Calculated properties

vdW-DF2 predicts that lanthanum rhodium silicide (LaRhSi2) (Cmcm) has a D(E) averaged from about 0.2 eV below to about 0.2 eV above EF of 0.553 states/eV per atom. DFT-LDA gives barium iron rhodium oxide (BaFeRhO6) (P312) (at a pressure of 4.5 GPa) a D(E) averaged from about 0.2 eV below to about 0.2 eV above EF of 0.314 states/eV per atom, a degree of spin polarisation around EF of 17.68 % and a largest local spin magnetic moment μ_spin of 1.544 μB. r2SCAN+SOC predicts that platinum lead silicide (Pt2PbSi2) (P6_3/mmc) has a D(E) averaged from about 0.2 eV below to about 0.2 eV above EF of 0.308 states/eV per atom. HSE06 hybrid DFT predicts that Ti5Nb4Ir (P4/mmm) (remark: doubtful: it relaxed to a cell whose proportions differ from the given one's by over 8%) has a D(E) averaged from about 0.2 eV below to about 0.2 eV above EF of 1.066 states/eV per atom. optB86b-vdW predicts that intermetallic LaSn (Cmcm) has a D(E) averaged from about 0.2 eV below to about 0.2 eV above EF of 0.836 states/eV per atom and a ⟨vF⟩ of 3.217 10⁵ m/s. OFR2 gives intermetallic LaHgPb (P6_3mc) a D(E) averaged from about 0.2 eV below to about 0.2 eV above EF of 0.573 states/eV per atom. OFR2 gives niobium chromium molybdenum boride (Nb4CrMoB4) (P4/m) (in the unit cell of Nb4CrCuB4) a D(E) averaged from about 0.2 eV below to about 0.2 eV above EF of 0.332 states/eV per atom. HSE06 hybrid DFT gives A15 AuTa3 a D(E) averaged from about 0.2 eV below to about 0.2 eV above EF of 0.918 states/eV per atom. DFT (PBEsol) predicts that intermetallic RuNiCu (Imm2) (under uniaxial strain of +1.6% in the [010] direction) has a D(E) averaged from about 0.2 eV below to about 0.2 eV above EF of 1.543 states/eV per atom, a ⟨vF⟩ of 2.050 10⁵ m/s, an elastic strain energy of 1.121 meV per atom and a stress along the uniaxial loading direction (positive for tension) of 1.896 GPa. DFT (PBEsol) gives intermetallic Mg2La3Sn (Cmmm) a D(E) averaged from about 0.2 eV below to about 0.2 eV above EF of 0.958 states/eV per atom. r2SCAN meta-GGA predicts that hafnium zirconium molybdenum nitride (Hf2ZrMoN2) (Amm2) has a D(E) averaged from about 0.2 eV below to about 0.2 eV above EF of 0.444 states/eV per atom. r2SCAN meta-GGA predicts that intermetallic Pd4Ag5 (Immm) (+3% biaxial strain parallel to (100)) has a D(E) averaged from about 0.2 eV below to about 0.2 eV above EF of 0.430 states/eV per atom and an average in-plane stress (σxx + σyy)/2 (tensile > 0) of 5.817 GPa. DFT-LDA gives intermetallic NiPd2Sn4 (Cm) (-1.5% biaxial strain parallel to (010)) a D(E) averaged from about 0.2 eV below to about 0.2 eV above EF of 0.400 states/eV per atom. DFT-LDA gives Rh3Ni4 (C2/m) a D(E) averaged from about 0.2 eV below to about 0.2 eV above EF of 1.867 states/eV per atom. DFT (PBEsol) predicts that intermetallic MgLa2NiIn (P4/mmm) (+4.5% [110]/[001] shear strain) has a D(E) averaged from about 0.2 eV below to about 0.2 eV above EF of 0.829 states/eV per atom, an elastic strain energy of 3.791 meV per atom and a shearing stress of 0.992 GPa. r2SCAN meta-GGA gives intermetallic AgCu3 (C2/m) a D(E) averaged from about 0.2 eV below to about 0.2 eV above EF of 0.280 states/eV per atom and a ⟨vF⟩ of 10.69 10⁵ m/s. DFT (PBEsol) predicts that L10 RhV (under uniaxial strain of +1% in the [100] direction) has a D(E) averaged from about 0.2 eV below to about 0.2 eV above EF of 1.091 states/eV per atom, a ⟨vF⟩ of 4.349 10⁵ m/s, an elastic strain energy of 1.260 meV per atom and a stress along the uniaxial loading direction (positive for tension) of 3.237 GPa. r2SCAN meta-GGA gives Ag3BiO4 (P-43m) a D(E) averaged from about 0.2 eV below to about 0.2 eV above EF of 0.444 states/eV per atom. Experiment gives CoNi3 (alloy, Fm-3m) an ordered moment of 1.9 μB (for Co, neutron diffuse scattering). MS-PBEl gives intermetallic CoNi3 (I4/mmm) a D(E) averaged from about 0.2 eV below to about 0.2 eV above EF of 0.870 states/eV per atom, a ⟨vF⟩ of 2.968 10⁵ m/s, a degree of spin polarisation around EF of -66.84 % and a largest local spin magnetic moment μ_spin of 1.789 μB. DFT (PBEsol) gives AlB2 (P6/mmm) (+2% uniaxial strain along [1-100], other dimensions held) a D(E) averaged from about 0.2 eV below to about 0.2 eV above EF of 0.124 states/eV per atom, an elastic strain energy of 5.946 meV per atom and a stress along the uniaxial loading direction (positive for tension) of 10.87 GPa. r2SCAN meta-GGA gives hafnium tantalum germanide (HfTa2Ge2) (P4/mbm) (under uniaxial strain of -1% in the [110] direction) a D(E) averaged from about 0.2 eV below to about 0.2 eV above EF of 0.221 states/eV per atom, an elastic strain energy of 1.311 meV per atom and a stress along the uniaxial loading direction (positive for tension) of -2.594 GPa. r2SCAN meta-GGA gives iron nickel zinc carbide (Fe2NiZnC) (P4/mmm) a D(E) averaged from about 0.2 eV below to about 0.2 eV above EF of 0.519 states/eV per atom, a degree of spin polarisation around EF of -43.03 % and a largest local spin magnetic moment μ_spin of 2.334 μB. vdW-DF gives tetragonal YC2 (I4/mmm) (+5.4% shear strain between [100] and [001]) a D(E) averaged from about 0.2 eV below to about 0.2 eV above EF of 0.262 states/eV per atom and a ⟨vF⟩ of 9.019 10⁵ m/s. DFT (PBEsol) gives strontium nickel phosphide (Sr4Ni3P) (Pmm2) a D(E) averaged from about 0.2 eV below to about 0.2 eV above EF of 0.562 states/eV per atom, a Hill-averaged shear modulus GH of 20.61 GPa, a VRH Young's modulus of 52.19 GPa, a Poisson's ratio (Voigt–Reuss–Hill average) of 0.266, a speed of sound (longitudinal, polycrystalline) of 3.718 km s⁻¹ and an isotropic aggregate VS of 2.100 km s⁻¹. HSE06 hybrid DFT gives intermetallic RhNi3Cu4 (I4/mmm) (at a pressure of 20 GPa) a D(E) averaged from about 0.2 eV below to about 0.2 eV above EF of 0.357 states/eV per atom, a degree of spin polarisation around EF of -39.28 % and a largest local spin magnetic moment μ_spin of 0.873 μB. r2SCAN meta-GGA predicts that barium palladium fluoride (BaPdF5) (Immm) (+1% biaxial strain parallel to (001)) has a D(E) averaged from about 0.2 eV below to about 0.2 eV above EF of 0.090 states/eV per atom, an elastic strain energy of 1.273 meV per atom and an average in-plane stress (σxx + σyy)/2 (tensile > 0) of 1.577 GPa. r2SCAN meta-GGA predicts that VMo8 (I4/mmm) (+0.8% biaxial strain in the (001) plane) has a D(E) averaged from about 0.2 eV below to about 0.2 eV above EF of 0.520 states/eV per atom, an elastic strain energy of 3.204 meV per atom and an average in-plane stress (σxx + σyy)/2 (tensile > 0) of 4.134 GPa. r2SCAN meta-GGA gives titanium oxide (Ti6O) (P-31m) (-1.2% biaxial strain parallel to (11-20)) a D(E) averaged from about 0.2 eV below to about 0.2 eV above EF of 0.675 states/eV per atom, an elastic strain energy of 3.393 meV per atom and an average in-plane stress (σxx + σyy)/2 (tensile > 0) of -3.093 GPa. DFT (PBEsol) predicts that intermetallic Pt2Ni3In4 (P3m1) has a D(E) averaged from about 0.2 eV below to about 0.2 eV above EF of 0.478 states/eV per atom, a Hill-averaged shear modulus GH of 39.05 GPa, a VRH Young's modulus of 106.3 GPa, an elastic stiffness coefficient c11 of 167.2 GPa, an elastic stiffness coefficient c12 of 114.9 GPa and an elastic stiffness coefficient c13 of 90.43 GPa. HSE06 hybrid DFT gives Zr2FeIn (P4/mmm) a D(E) averaged from about 0.2 eV below to about 0.2 eV above EF of 0.395 states/eV per atom, a degree of spin polarisation around EF of 20.48 % and a largest local spin magnetic moment μ_spin of 2.129 μB. DFT-LDA predicts that intermetallic CrPt4Ni3 (I4/mmm) has a D(E) averaged from about 0.2 eV below to about 0.2 eV above EF of 1.507 states/eV per atom, a degree of spin polarisation around EF of 5.91 %, a Hill-averaged shear modulus GH of 117.3 GPa, a VRH Young's modulus of 308.1 GPa, an elastic stiffness coefficient c11 of 398.6 GPa and an elastic stiffness coefficient c12 of 238.7 GPa. r2SCAN meta-GGA gives strontium nickel manganese germanide (SrNiMnGe2) (I-4m2) a D(E) averaged from about 0.2 eV below to about 0.2 eV above EF of 0.429 states/eV per atom, a degree of spin polarisation around EF of 30.21 % and a largest local spin magnetic moment μ_spin of 3.471 μB.